DFT results

BEEF-vdW predicts that ordered Sr0.5Ba0.5CuAs (space group No. 164) has a cell volume per atom of 24.6 Å3/atom.
r²SCAN predicts that MgZr3 (space group No. 139) ((001) plane strained biaxially by +0.75%) has a cell volume per atom of 22.7 Å3/atom.
When CdBiS2Br (C2/m) is measured, the volume is 24.94 Å³/atom (293 K, diffraction). MS-B86bl predicts that CdBiS2Br (space group No. 12) has a cell volume per atom of 26.5 Å3/atom.
PET-OMat-S (machine-learned potential) predicts that Zr2TiFe3 (space group No. 166) has a cell volume per atom of 15.3 Å3/atom.
r²SCAN predicts that LaTi2Ni (space group P4/mmm) has a cell volume per atom of 18.8 Å3/atom.
HSE gives MgNiTh2N4 (space group No. 25) a cell volume per atom of 14.9 Å3/atom.
OFR2 gives PbMg3SSe3 (space group No. 25) a cell volume per atom of 27.3 Å3/atom.
SevenNet-0 (machine-learned potential) gives Cs2Rb2OBr2 (space group I4/mmm) a cell volume per atom of 40.5 Å3/atom.
r2SCAN+rVV10 predicts that ordered W0.5Mo0.5Te2 (space group No. 187) has a cell volume per atom of 25.9 Å3/atom.
MACE-MPA-0 (machine-learned potential) predicts that YVOSe2 (space group No. 12) (at 5 GPa) has a cell volume per atom of 17.8 Å3/atom.
GGA-PBEsol gives RbLiZnSe2 (space group No. 119) a cell volume per atom of 23.6 Å3/atom.
r²SCAN gives ScCo2Al (space group No. 225) a cell volume per atom of 13.0 Å3/atom.
Experimentally, unstrained Zr2N2S (P-3m1) has a volume of 14.43 Å³/atom (diffraction). MACE-MPA-0+D3(BJ) (machine-learned potential) gives Zr2N2S (space group P-3m1) (-1.6% uniaxial strain along [0001]) a cell volume per atom of 14.4 Å3/atom.
GGA-PBEsol predicts that PbB2SiO6 (space group No. 148) has a cell volume per atom of 10.4 Å3/atom.
PET-OMat-S (machine-learned potential) gives Mg3HfPd4 (space group No. 123) a cell volume per atom of 16.9 Å3/atom.
HISS+SOC gives B6P2AsSb3 (space group No. 156) a cell volume per atom of 14.8 Å3/atom.
PET-OMAD-S (machine-learned potential) gives AsNO (space group No. 24) a cell volume per atom of 15.2 Å3/atom.
Measurements on TiSi2 (Fddd) find a volume of 14.14 Å³/atom (diffraction). r2SCAN-L gives C49-titanium disilicide a cell volume per atom of 14.3 Å3/atom.
DFT-LDA gives AgAuZnGeSe4 (space group No. 82) a cell volume per atom of 23.4 Å3/atom.
SCAN+rVV10 predicts that Cd2BaP2 (space group I4/mmm) has a cell volume per atom of 24.5 Å3/atom.
OFR2 predicts that TaMo4N5 (space group Amm2) has a cell volume per atom of 10.2 Å3/atom.
DFT-LDA predicts that VMo2CrO6 (space group No. 146) has a cell volume per atom of 9.4 Å3/atom.
HSE predicts that ordered Sn0.625Si0.125Ge0.25 (space group No. 8) has a cell volume per atom of 29.8 Å3/atom.
r²SCAN predicts that Y2CuGa3 (space group Cm) (remark: doubtful) has a cell volume per atom of 19.9 Å3/atom.